According to SevenNet-l3i5 (machine-learned potential), CuNi (Pmma, No. 51) has a volume of 11.3 Å³ per atom.
According to PBEsol, Ti2Co4GeAl (P4/mmm, No. 123) has a volume of 12.0 Å³ per atom.
At the EAM (force field) level, Mo5W4Al (P4/mmm) shows a volume of 16.0 Å³ per atom.
According to HSE06, Cd3Hg2Zn3S8 (P3m1, No. 156) has a volume of 23.5 Å³ per atom.
At the MACE-MPA-0 (machine-learned potential) level, ScZn5 (P6/mmm, No. 191) shows a volume of 16.0 Å³ per atom.
According to HSE06, SbAs3Te6 (P21/m) has a volume of 32.2 Å³ per atom.
At the PBEsol level, θ-Al2Cu shows a volume of 14.5 Å³ per atom. As measured, it has a volume of 14.96 Å³/atom (diffraction).
At the PBEsol level, Co4P4Se3S (R3, No. 146) shows a volume of 13.8 Å³ per atom.
According to PBEsol, Ga2Al4P5As (Cm, No. 8) has a volume of 20.7 Å³ per atom.
At the MACE-MPA-0 (machine-learned potential) level, PdPt2CoGe2 (P-6m2, No. 187) shows a volume of 14.5 Å³ per atom.
At the r2SCAN level, In4N2AsSb (P-4m2, No. 115) shows a volume of 22.7 Å³ per atom.
At the SOGGA level, NiPtAgCuAl4 (Pmm2, No. 25) shows a volume of 13.9 Å³ per atom.
According to rVV10, C14H4Te12 (P-1, No. 2) has a volume of 20.9 Å³ per atom.
At the HSE06+D3 level, CO2 (Pbcn, No. 60) (P = 4 GPa) shows a volume of 12.0 Å³ per atom. As measured, CO2 (Pa-3) at ambient pressure has a volume of 14.82 Å³/atom (150 K, diffraction).
At the r2SCAN level, rhombohedral BaBiO3 shows a volume of 16.6 Å³ per atom. Measurements on BaBiO3 (R-3) find a volume of 16.58 Å³/atom (diffraction).
According to PBEsol, UPt4Au (F-43m, No. 216) has a volume of 17.2 Å³ per atom.
According to r2SCAN, Cu3SbTe4 (P-43m) has a volume of 27.9 Å³ per atom.
At the PBEsol level, NbNiSi (Pnma, No. 62) shows a volume of 13.2 Å³ per atom.
According to r2SCAN, SrZn2O3 (Immm, No. 71) has a volume of 12.4 Å³ per atom.
At the PBEsol level, LaCu4In (Cmmm, No. 65) shows a volume of 17.0 Å³ per atom.
At the PBEsol level, Sc2RuIr (Fm-3m, No. 225) shows a volume of 16.0 Å³ per atom.
According to PBEsol, CoAg7 (Fm-3m, No. 225) (remark: not the ground state) has a volume of 16.0 Å³ per atom.
At the N12 level, ScCo2Al5 (I4/mmm, No. 139) shows a volume of 14.4 Å³ per atom.
At the PET-MAD-S 1.6 (machine-learned potential) level, Ge4Si7C (P3m1, No. 156) (biaxially strained by -1.5% in the (0001) plane) shows a volume of 18.8 Å³ per atom.
At the r²SCAN+D3(BJ) level, C13H6F3I2N (P2_12_12_1, No. 19) (P = 4 GPa) (remark: doubtful: the cell isn't fully relaxed) shows a volume of 11.3 Å³ per atom. Experiment gives C13H6F3I2N (P212121) at ambient pressure a volume of 13.91 Å³/atom (120 K, diffraction).
At the r²SCAN+D3(BJ) level, TiSe5 (Cmcm, No. 63) (P = 0.5 GPa) shows a volume of 23.7 Å³ per atom.
At the r²SCAN+rVV10 level, GaInB6N8 (Pmm2, No. 25) (P = 1 GPa) shows a volume of 10.1 Å³ per atom.
According to r2SCAN, Ni2AgAl5 (P2, No. 3) has a volume of 13.9 Å³ per atom.
According to HSE06, Cu2AlGaO4 (P-6m2) has a volume of 10.5 Å³ per atom.
At the rev-vdW-DF2 level, Sn3ZrS3Se5 (Cm, No. 8) shows a volume of 25.0 Å³ per atom.
According to SCAN, KInI3 (R-3, No. 148) has a volume of 44.2 Å³ per atom.
According to PBEsol, La2Pt2Pd4B (I4/mmm) (+1% biaxial strain in the (001) plane) has a volume of 17.1 Å³ per atom.